crystal, space group, case, method, remark, result, experiment
CdO4Sn3, #107, at 4 GPa, DFT (LDA), -, computed lowest direct bandgap 1.035 eV, -
ordered MgTe0.2Se0.8, #71, -, B3PW91, -, computed lowest direct bandgap 2.115 eV, -
ordered Zr0.5Hf0.5S1.75Se0.25, #8, -, DFT-PBEsol, -, computed lowest direct bandgap 0.255 eV, -
CsRbNa2Cd2O4, C2, +2.4% biaxial strain in the (001) plane, DFT-PBEsol, -, computed lowest direct bandgap 1.257 eV, -
ordered In0.25Al0.75P0.25As0.75, #25, "-2.4% strain along [001], no Poisson relaxation", DD-RSH-CAM, -, computed lowest direct bandgap 1.981 eV, -
Br6PdTe2, #2, -, HSE06+D3, doubtful: it relaxed to a cell whose proportions differ from the given one's by over 8%, computed lowest direct bandgap 2.651 eV; G_H 3.44 GPa; Hill-averaged Young's modulus 8.81 GPa; isotropic Poisson ratio (VRH) 0.282, -
FNSr2, #227, -, DFT-HSE06, -, computed lowest direct bandgap 2.481 eV, -
Sr2HfPtO6, Fm-3m, at 10 GPa, DFT-HSE06, -, computed lowest direct bandgap 3.922 eV, -
HfLa2O6Sr, #148, -, DFT-HSE06, -, computed lowest direct bandgap 5.864 eV; G_H 55.42 GPa; Hill-averaged Young's modulus 140.3 GPa; C11 218.6 GPa; C12 95.59 GPa; C13 38.08 GPa, -
CuAu-ordered CuInS2, #115, -0.5% uniaxial strain parallel to [110], DFT-r2SCAN, -, computed lowest direct bandgap 0.344 eV, "unstrained CuInS2 (chalcopyrite, I-42d): band gap 1.5 eV"
C6H8O2, #15, at 4 GPa, B3LYP, -, computed lowest direct bandgap 3.807 eV, -
Cd2Hg4Se3S3, P1, -, DFT-HSE06, -, computed lowest direct bandgap 0.648 eV, -
Pb3S2Se4Zn3, #164, -, HSE12s, doubtful: the gap is so narrow that the bands may be crossed or inverted, computed lowest direct bandgap 0.981 eV, -
C9H4BrN3S2, P21/c, -, PBEsol0, -, computed lowest direct bandgap 3.301 eV, -
Al2GaO6Sc, #164, +3% uniaxial strain parallel to [0001], GW (G0W0 from PBE), -, computed lowest direct bandgap 5.413 eV, -
MoO3-II, -, -, B1WC, -, computed lowest direct bandgap 4.103 eV; median optical excitation energy 7.081 eV, "MoO3 (orthorhombic alpha-MoO3, Pnma): smallest direct gap 3.2 eV (nanostructure, diffuse reflectance spectroscopy)"
chalcopyrite As2SiZn, #122, -, DFT-HSE06, -, computed lowest direct bandgap 1.819 eV, "smallest direct gap 2.12 eV (chalcopyrite, 300 K, A transition, pseudodirect material)"
Cd4MgS5, I-4m2, -, DFT-PBEsol, -, computed lowest direct bandgap 1.346 eV, -
LuSbO4, P21/c, -, DFT-HSE06, -, computed lowest direct bandgap 4.433 eV, -
Sn5SSe3Te, I4mm, -1% uniaxial strain along [001], HSE03, doubtful: the gap is so narrow that the bands may be crossed or inverted, computed lowest direct bandgap 0.158 eV, -
CCl2La2, #164, -, PBEsol+U+SOC, -, computed lowest direct bandgap 0.408 eV, -
BrF3Tl4, #47, -, DFT-HSE06, -, computed lowest direct bandgap 2.608 eV; hole conductivity effective mass (directional harmonic mean) 0.393 m_0, -
Al2Ga3InN6, #146, (11-20)-plane biaxial strain: -2%, HSE06@PBE, -, computed lowest direct bandgap 3.341 eV, -
CF4, C2/c, at 8 GPa, DFT-r2SCAN, -, computed lowest direct bandgap 11.55 eV, -